* tetragonal Li2ScZrPd2 (space group P4mm): r2SCAN volume 18 Å³/atom
* LaCu3Fe4O12 (space group Im-3): r2SCAN+U volume 10 Å³/atom; vs experiment: volume 10.21 Å³/atom (100 K, diffraction)
* triclinic Mo4O7 (space group P-1): r2SCAN volume 11 Å³/atom
* orthorhombic PbLa31O32Se8S16 (space group Pmm2): r2SCAN volume 21 Å³/atom
* monoclinic K2SrSi2O6 (space group C2/m): r2SCAN volume 16 Å³/atom
* orthorhombic cesium tin trichloride (CsSnCl3) (space group Pnma): r2SCAN+rVV10 volume 33 Å³/atom; vs experiment: CsSnCl3 (Pm-3m): volume 33.35 Å³/atom (diffraction)
* Cd4Te3Se (space group I-42m): HSE06 volume 34 Å³/atom
* orthorhombic MgPH (space group Pnma): HSE06 volume 18 Å³/atom
* hexagonal TmV17B36 (space group P6/mmm): r2SCAN volume 8 Å³/atom
* cubic tungsten dinitride (WN2) (space group Fd-3m): r2SCAN volume 26 Å³/atom; vs experiment: WN2 (R-3m): volume 13.18 Å³/atom (diffraction)
* trigonal Ti14W4B4C17 (space group P-3m1): r2SCAN volume 10 Å³/atom
* LiMgZnBeScSe5 (space group Pm): r2SCAN volume 21 Å³/atom
* cubic Mg2RhPd (space group Fm-3m): r2SCAN volume 15 Å³/atom
* Ta2WCu (space group P4/nmm): r2SCAN volume 16 Å³/atom
* beta-RbNdMo2O8: r2SCAN+rVV10 volume 16 Å³/atom; vs experiment: volume 16.66 Å³/atom (diffraction)
* triclinic Ag16BiB15O32 (space group P1): r2SCANh volume 15 Å³/atom
* BaZn4S5 (space group P213): r2SCAN+rVV10 volume 22 Å³/atom
* HgZn6O7 (space group P21): r2SCAN+rVV10 volume 12 Å³/atom
* Ag8Mn7PoF48 (space group P1): r2SCAN+U volume 13 Å³/atom
* TaN (space group P-6m2): r2SCAN volume 11 Å³/atom; vs experiment: TaN (P6/mmm): volume 11.28 Å³/atom (diffraction)
* BiSn4V15O48 (space group P1): r2SCAN volume 15 Å³/atom
* cubic Cs2CaHgF6 (space group Fm-3m): r2SCAN+rVV10 volume 18 Å³/atom
* Cd3Zn7Al4Se15 (space group P1): r2SCANh volume 25 Å³/atom
* monoclinic RbCa6Nb16O32 (space group P2): r2SCAN volume 14 Å³/atom